First-principles data

Experiment gives Al2MgO4 (Fd-3m) a refractive index of 1.72 (cubic spinel, ceramic). Calculations on Al₂MgO₄ spinel with revPBE+D3 (remark: of the electrons alone, at long wavelengths) yield an index of refraction of 1.75 and an optical birefringence of 0.000. With r2SCANh, we obtain for perovskite RbMnF3 (space group Pm-3m) a calculated energy gap of 4.97 eV. Measurements on Cu2CaBa2Tl2O8 (I4/mmm) find a volume of 14.52 Å³/atom (diffraction). With r2SCANh, we obtain for Tl-2212 (Cu₂CaBa₂Tl₂O₈) a cell volume per atom of 14.8 Å³ per atom. Experimentally, In2BP3O12 (P63/m) has a = 8.17, c = 7.737 Å (293 K, diffraction). With r2SCAN meta-GGA, we obtain for In₂BP₃O₁₂ (space group P6₃/m) a cell length a of 8.213 Å.